Computed values

* orthorhombic ZnSiN2, uniaxial strain ε = +0.5% along [100]: DFT-PBE volume 10.6 Å³/atom
* orthorhombic Al3Rh2Pt (Cmmm): DFT-PBE volume 13.9 Å³/atom
* LiNiP2O7 (C2): DFT-r2SCAN volume 10.0 Å³/atom
* hexagonal Al6AgNi (P-6m2): DFT-PBE volume 16.6 Å³/atom
* 3R-MoSSe: GFN1-xTB (tight binding) (remark: doubtful: it relaxed to a cell whose proportions differ from the given one's by over 8%) volume 18.6 Å³/atom
* hexagonal GaN, uniaxial strain ε = +1% along [1-100]: DFT-PBE volume 11.8 Å³/atom; vs lab value: unstrained GaN (P63mc): volume = 11.52 Å³/atom (diffraction)
* rutile FeF2 (P4_2/mnm), uniaxial strain ε = +0.5% along [001]: DFT-PBE volume 12.5 Å³/atom; vs lab value: unstrained FeF2 (P42/mnm): volume = 12.16 Å³/atom (diffraction)
* cubic C (Fd-3m): SCAN volume 5.6 Å³/atom; vs lab value: volume = 5.67 Å³/atom (diffraction)
* hexagonal In2CuNi3 (P-6m2), under 6 GPa pressure: PET-OMat-S (machine-learned potential) volume 13.7 Å³/atom
* monoclinic InY2N3 (C2/c): PET-OMat-S (machine-learned potential) volume 14.2 Å³/atom
* orthorhombic Zr2S3Te (Pmn2_1), -2% (010) biaxial strain: rev-vdW-DF2 volume 23.9 Å³/atom
* β-Si3N4 (P6_3/m), +2% (10-10) biaxial strain: GFN1-xTB (tight binding) volume 11.6 Å³/atom; vs lab value: unstrained Si3N4 (P63/m): volume = 10.39 Å³/atom (200 K, diffraction)
* GeCu2O4 (I-42m): DFT-PBE volume 12.2 Å³/atom
* Cs2AgAlBr6 (Fm-3m): DFT-PBE volume 32.8 Å³/atom
* orthorhombic Si3GeGa2 (F222): PET-OMat-S (machine-learned potential) volume 17.3 Å³/atom
* orthorhombic SbGaS2Te (Imm2): DFT-r2SCAN volume 31.0 Å³/atom
* MnCoNi6 (C2/m): MACE-MPA-0 (machine-learned potential) volume 11.2 Å³/atom
* CaRe2PAs (P3m1), at 4 GPa: DFT (LDA) volume 17.8 Å³/atom
* rhombohedral Ni17Er2B3 (R-3m): DFT-PBE volume 11.8 Å³/atom
* hexagonal SiSbAsO7 (P6_3), +1.6% (11-20) biaxial strain: DFT-PBE volume 14.7 Å³/atom
* tetragonal ZrSnSr2S2O4 (I4/m): DFT (LDA) volume 16.3 Å³/atom
* tetragonal CuCs2SbF6 (P4/mmm): PBE+D3(BJ) volume 20.1 Å³/atom
* tetragonal Sc2YN3 (I4/mmm): PET-OMat-S (machine-learned potential) volume 12.7 Å³/atom
* monoclinic Sn2Si3C4Ge (Cm), +2% (001) biaxial strain: SevenNet-l3i5 (machine-learned potential) volume 15.1 Å³/atom